CdPbBi2 (P-4m2), on the lattice of CdGeBi2; DFT-PBE (remark: doubtful); mean Fermi velocity ⟨v_F⟩ 6.540 10⁵ m/s
TiTaC2 (R-3m), +1% biaxial strain in the (0001) plane, other dimensions held; DFT-r2SCAN; DOS within ~0.2 eV of E_F 0.283 states/eV per atom; mean Fermi velocity ⟨v_F⟩ 7.086 10⁵ m/s
NaCuH2S2 (Pccm), +1% biaxial strain in the (010) plane, other dimensions held; PET-OMat-S+D3(BJ) (machine-learned potential) (remark: doubtful: it relaxed to a cell whose proportions differ from the given one's by over 8%); strain energy per atom 0.610 meV atom⁻¹; average in-plane stress (tensile positive) 0.623 GPa
SbS (P63/mmc); SCAN; calculated energy gap 0.00 eV
ZrO2 (P42/nmc); DFT (LDA); modulus of rigidity (Hill average) 85.61 GPa; aggregate Young's modulus Y (VRH) 225.7 GPa; stiffness matrix element C11 390.1 GPa; stiffness matrix element C12 239.7 GPa; stiffness matrix element C13 72.60 GPa; vs experimental value: Young's modulus = 210 GPa (tetragonal, ceramic, Y2O3-stabilised (Y-TZP)); ZrO2 (monoclinic, P21/c): shear modulus = 96 GPa (polycrystal, 298 K)
Li2HN (R3m); r²SCAN+rVV10 (remark: doubtful: it includes the strain energy of another functional's geometry); ΔH_f -0.54 eV/atom; vs experimental value: Li2HN (cubic): formation enthalpy = -221 kJ/mol (298 K)
Pb2SnTiO6 (P4/mmm), at 12 GPa; PET-MAD-S 1.6+D3(BJ) (machine-learned potential); cell volume per atom 12.0 Å³/atom
wurtzite AlN (P63mc), -2.4% biaxial strain in the (0001) plane; MEAM (force field) (remark: without LO-TO splitting); highest optical phonon frequency at Γ 849 cm^-1; vs experimental value: AlN (F-43m): highest zone-centre phonon = 646 cm⁻¹ (film, infrared spectroscopic ellipsometry)
HfSnS4 (P-3m1); PBE+D3(BJ); cell volume per atom 22.1 Å³/atom
GeSi5 (P2/m); DFT (LDA); lowest optical phonon frequency at Γ (imaginary shown as negative) 81.00 cm^-1
PdFeCoNi (Pmm2); MACE-MPA-0 (machine-learned potential); cell volume per atom 12.5 Å³/atom
bct Sn (I4/mmm); PET-OMAD-S (machine-learned potential); modulus of rigidity (Hill average) 7.94 GPa; aggregate Young's modulus Y (VRH) 22.68 GPa; stiffness matrix element C11 67.59 GPa; stiffness matrix element C12 53.19 GPa; stiffness matrix element C13 49.13 GPa; stiffness matrix element C33 51.51 GPa; vs experimental value: Sn (I41/amd): Young's modulus = 44.3 GPa (298 K); Sn (tetragonal, I41/amd): shear modulus = 18 GPa (298 K)
In2SeS, ultrathin sheet, +2.4% biaxial strain in its plane; r²SCAN+D4; calculated energy gap 1.86 eV
SnCdBi4Te8, ultrathin sheet; PBEsol+D3(BJ) (remark: doubtful); electron affinity χ 5.18 eV
VWS2Se2 (P-6m2), on the lattice of TaWS2Se2; PBE+D3(BJ); DOS within ~0.2 eV of E_F 0.177 states/eV per atom; electron spin polarization in an energy window around E_F -24.77 %; maximum site-projected spin moment 0.897 Bohr magnetons
BeF2 (Ibam); PBE+D3(BJ) (remark: without LO-TO splitting); highest optical phonon frequency at Γ 1059 cm^-1
MoB2 (P63/mmc), +1.5% uniaxial strain along [1-100]; DFT-r2SCAN; a 3.047 Å; length of lattice vector c 13.90 Å; density 7.048 g/cm³; average nearest-neighbor distance ⟨d_NN⟩ 1.941 Å; shortest Mo–neighbor distance in the first coordination shell 2.217 Å; longest Mo–neighbour distance in the first coordination sphere 2.370 Å; vs experimental value: unstrained MoB2 (AlB2 type, P6/mmm): density = 7.78 g/cm³ (X-ray density)
Pd3Ni4Ge4Si (I4mm); LAK (remark: doubtful: it includes the strain energy of another functional's geometry); ΔH_f -0.17 eV/atom
CoPt3Ge2Si2 (Pm); PW91; DOS within ~0.2 eV of E_F 0.292 states/eV per atom
NaLiTa2O6 (R32); DFT-PBEsol; hole effective mass (harmonic mean over directions) 2.442 m0; modulus of rigidity (Hill average) 84.31 GPa; aggregate Young's modulus Y (VRH) 212.4 GPa; stiffness matrix element C11 275.1 GPa; stiffness matrix element C12 60.41 GPa
In3GaAl2Sb6 (Cm); SevenNet-l3i5+D3(BJ) (machine-learned potential); ΔH_f -0.05 eV/atom
Eu3GaO (Pm-3m); DFT-PBE (remark: doubtful); DOS within ~0.2 eV of E_F 2.006 states/eV per atom; electron spin polarization in an energy window around E_F 55.73 %
FeCoAs2 (Pmn21), +1.2% biaxial strain in the (001) plane; DFT-PBEsol; cell volume per atom 13.0 Å³/atom
GaAlBN3 (P3m1); PET-OMAD-S (machine-learned potential); cell volume per atom 9.3 Å³/atom